Task: estimate the r2SCAN result for hexagonal manganese germanide (Mn2Ge) in No. 189.
Answer: magnetization M 2.1 μ_B/atom

Task: estimate the r2SCAN+rVV10 result for cubic K2TeCl6 in Fm-3m.
Answer: magnetization M 0.0 μ_B/atom

Task: estimate the r2SCAN+D4 result for LaTeI in R-3m.
Answer: magnetization M 0.0 μ_B/atom

Q: What does r2SCAN give for BaSrMn4N4 in P4/mmm?
A: The magnetization M is 0.0 μ_B/atom.

Task: estimate the PBEsol+DMFT at 600 K with a fixed double counting, paramagnetic result for monoclinic nickel vanadium selenide (Ni2VSe4) in No. 12 (double counting: fixed, kelvin: 600).
Answer: DMFT gap in the paramagnetic phase 0.0 eV, DMFT quasiparticle mass enhancement m*/mb 1.7, Sommerfeld coefficient γ per formula unit from DMFT 24.7 mJ/(mol K²), largest long-lived local moment along one axis in paramagnetic DMFT 1.0 μ_B and maximum instantaneous local moment along a single axis (DMFT) 2.12 μ_B

Q: What does PBE give for orthorhombic Ti-Co-Ga compound TiCoGa in No. 62?
A: The magnetization M is 0.0 μ_B/atom.

Task: estimate the r2SCAN+rVV10 result for orthorhombic rubidium zinc antimonide (RbZn4Sb4) in No. 65.
Answer: formation enthalpy -0.1 eV/atom

Task: estimate the r2SCAN result for Sm3Y2CuBi3 in P63/mcm.
Answer: volume 28 Å³/atom

Task: estimate the r2SCAN result for orthorhombic Re-Ni-Os compound Re2Ni2Os in No. 40.
Answer: compression modulus 340 GPa

Task: estimate the PBE result for tetragonal cesium actinium chloride (CsAcCl4) in No. 141 (no spin).
Answer: theoretical density 4.00 g cm⁻³ and cohesive energy 4.03 eV/atom

Q: What does HSE06 give for cubic Ca3AsN in No. 221?
A: The calculated Eg is 1.5 eV.

Q: What does r2SCAN+rVV10 give for rhombohedral Y3S2F2 in No. 166?
A: The volume is 18 Å³/atom.

Q: What does r2SCAN+D4 give for monoclinic SbCNCl6 in No. 8?
A: The theoretical density is 2.10 g cm⁻³ and the energy relative to competing phases is 146 meV/atom.

Task: estimate the r2SCAN result for RbCuF2 in Pa-3 (no spin).
Answer: theoretical density 3.65 g cm⁻³ and cohesive energy 3.61 eV/atom

Q: What does a learned potential, on a structure that the potential relaxed and DFT didn't give for tetragonal cesium phosphide (Cs3P7) in No. 76?
A: The MLIP-relaxed volume (no DFT relaxation) is 33.00 Å³/atom, the formation energy from a machine-learning potential on its own relaxed structure without DFT relaxation is -0.487 eV/atom and the MLIP energy above competing phases (MLIP-relaxed structure, no DFT relaxation) is 20 meV/atom.

Task: estimate the r2SCAN result for cubic spinel nickel manganite.
Answer: volume 10 Å³/atom
As measured, NiMn2O4 (Fd-3m) has a volume of 10.77 Å³/atom (diffraction).